Calculated properties

| crystal | space group | system | functional | remark | result | experiment |
|---|---|---|---|---|---|---|
| Ba₄AsP | P4/mmm, No. 123 | - | GAM | - | electronic density of states near the Fermi level (within about 0.2 eV) 0.586 states/eV per atom | - |
| LaGeN₂F | Cmcm, No. 63 | -0.8% uniaxial deformation along [100] | PBEsol+D3 | - | strain energy per atom 0.343 meV per atom; uniaxial tensile stress (negative in compression) -0.939 GPa | - |
| Ti₄InGa | C2/m, No. 12 | - | DFT (LDA) | doubtful: it includes the strain energy of another functional's geometry | formation energy -0.29 eV/atom | - |
| Cu₃VS₃Te | R3m, No. 160 | - | MS-B86bl | - | computed direct gap Eg,dir 1.370 eV | - |
| CaMgTe₂ | R3̄m, No. 166 | - | MACE-MPA-0 (machine-learned potential) | - | bulk modulus K 41 GPa | - |
| Li2CdTi6C3 | Cm | - | PET-OMat-S (machine-learned potential) | - | bulk modulus K 80 GPa | - |
| Mg2Hf2AsP3 | Pm | - | PET-OMat-S (machine-learned potential) | - | bulk modulus K 86 GPa | - |
| ZnGa₄P₄S | R3m, No. 160 | - | PET-MAD-S 1.6 (machine-learned potential) | - | c44 40.61 GPa; VRH Poisson's ratio 0.247; longitudinal sound speed in the polycrystalline material 5.791 km/s; S-wave velocity of the polycrystalline material 3.357 km/s; elastic Debye temperature θD 407.8 K | - |
| Ti2Pt2Ni2InAl | P-4m2 | +1% uniaxial strain along [001], other dimensions held | SevenNet-0 (machine-learned potential) | - | frequency of the lowest Γ-point optical mode (negative values denote imaginary frequencies) -52.37 cm-1 | - |
| TiMoCN | P4mm, No. 99 | constrained to the TiNbCN lattice | revTPSS | - | electronic density of states near the Fermi level (within about 0.2 eV) 0.589 states/eV per atom | - |
| NaAgCdGeSe₄ | I4̄, No. 82 | - | DFT (r2SCAN) | - | formation energy -0.62 eV/atom | - |
| Cs2AgBr | R3m | - | DFT (PBEsol) | - | reciprocal of the direction-averaged inverse hole effective mass 2.214 mₑ; G_Hill 3.61 GPa; E_Hill 9.56 GPa; c11 11.65 GPa; c12 7.12 GPa | - |
| Ba2FeLi | R3m | - | SCAN+rVV10 | - | highest spin magnetic moment among all atomic sites 2.623 Bohr magnetons | - |
| PbCd₂STe₂ | P3m1, No. 156 | - | DFT (LDA) | - | frequency of the lowest Γ-point optical mode (negative values denote imaginary frequencies) 30.08 cm-1 | - |
| Ca₂CuO₂F₂ | I4/mmm, No. 139 | - | SevenNet-l3i5 (machine-learned potential) | - | frequency of the lowest Γ-point optical mode (negative values denote imaginary frequencies) -102.4 cm-1 | - |
| ScTiNi₄ | F4̄3m, No. 216 | - | DFT (r2SCAN) | - | V/N 12.8 Å³ per atom | - |
| KYSSe | R3m, No. 160 | - | HISS | without LO-TO splitting | highest optical phonon frequency at Γ 266 cm-1 | - |
| InGa₂AlSb₄ | P3m1, No. 156 | - | PET-MAD-S 1.6 (machine-learned potential) | - | bulk modulus K 47 GPa | - |
| InGaPSb | P3m1, No. 156 | - | DFT (LDA) | - | V/N 26.3 Å³ per atom | - |
| MgCdHg3Se5 | R3m | - | PET-OMat-S (machine-learned potential) | - | c44 12.85 GPa; VRH Poisson's ratio 0.343; longitudinal sound speed in the polycrystalline material 3.145 km/s; S-wave velocity of the polycrystalline material 1.537 km/s; elastic Debye temperature θD 165.8 K | - |
| wurtzite BP | - | -1.6% uniaxial deformation along [112̄0] | GFN1-xTB (tight binding) | - | V/N 11.8 Å³ per atom | unstrained BP (F-43m): volume = 11.77 Å³/atom (diffraction) |
| Pd3AlGa2O6 | C2/m | - | MACE-MPA-0 (machine-learned potential) | - | formation energy -1.55 eV/atom | - |
| BaSrBi₂O₂Se₃ | Cm, No. 8 | - | DFT (r2SCAN) | - | frequency of the lowest Γ-point optical mode (negative values denote imaginary frequencies) 49.59 cm-1 | - |
| Ca2HgGe | Fm-3m | - | hybrid DFT (HSE06) | doubtful: the gap is so narrow that the bands may be crossed or inverted | computed band-gap energy 0.05 eV | - |